[r²SCAN+rVV10] orthorhombic lithium tetrafluoroberyllate in Ama2, no. 40: volume = 12.4 A^3/atom; vs experiment: Li2BeF4 (R-3): volume = 10.82 Å³/atom (diffraction)
[Boltzmann equation in r²SCAN] O3-NaScO2, temperature: 300: r²SCAN-calculated mean κ_ph at 300 K = 12.6 W/m·K